Crystal & Symmetry & Case & lab value & Functional & Remark & Computed smallest direct gap [eV] \\
\hline
hexagonal GeSb4Te7 & P-3m1 & -1% uniaxial strain along [0001] & - & HSE06@PBE & doubtful: the step to a band edge, which was taken from another method's bands, may not hold here & 0.229 \\
strontium magnesium tetrafluoride & P4/mmm, no. 123 & - & - & HSE06 & - & 8.104 \\
CaZnO2 & P-4m2 & +1.5% biaxial strain in the (001) plane, other dimensions held & - & PBE0@PBE & - & 4.023 \\
ordered SnS0.25Se0.75 & Pm, no. 6 & under uniaxial strain of +2% in the [001] direction, other dimensions fixed & unstrained SnS0.25Se0.75 (alloy, Pnma): band gap 0.94 eV (300 K) & PBE & - & 0.797 \\
titanium(IV) oxide & P6222, no. 180 & - & TiO2 (anatase, I41/amd): smallest direct gap 3.5 eV & HSE06 & - & 5.128 \\
strontium copper aluminum oxide SrCu2Al2O6 & I4/mcm, no. 140 & - & - & WC & doubtful: the gap is so narrow that the bands may be crossed or inverted & 0.287 \\
KH3F4 & R-3c, no. 167 & - & - & HSE06@PBE & - & 9.571 \\
MgZnO2 & P3m1 & +1.5% biaxial strain in the (0001) plane, other dimensions held & MgZnO2 (alloy, P63mc): band gap 4.5 eV (film) & GW (G0W0 from PBE) & - & 3.585 \\
low-temperature lithium orthoarsenate & - & ε_[001] = -1.2%, uniaxial & - & PBEsol & - & 4.405 \\
ordered Mg0.4Zn0.6Te & R3m, no. 160 & - & - & PBE & - & 1.233 \\
GaAlPSb & R3m & +1.5% biaxial strain in the (10-10) plane & - & HSE06 & doubtful: the step to a band edge, which was taken from another method's bands, may not hold here & 0.913 \\
ordered Sn0.25Si0.75O2 & P-4m2, no. 115 & - & - & r2SCAN & - & 4.340 \\
ordered Ge0.375Si0.625 & Amm2, no. 38 & +1% equibiaxial strain in (100) & - & HSE06@PBE & - & 1.066 \\
ordered Al0.75In0.25N & Pm-3m, no. 221 & - & - & SCAN & - & 3.975 \\
tausonite (strontium titanium trioxide) & - & - & smallest direct gap 3.75 eV (cubic perovskite) & B3LYP & - & 4.038 \\
Mg3Zn2S3Se2 & R3m, no. 160 & - & - & PBEsol & - & 1.958 \\